Er2AlSi2 (Immm): theory against experiment

Volume
- experiment: 19.56 Å³/atom (diffraction)
- calculated, PBE: 19.88 Å³/atom
- calculated, r2SCAN: 19.64 Å³/atom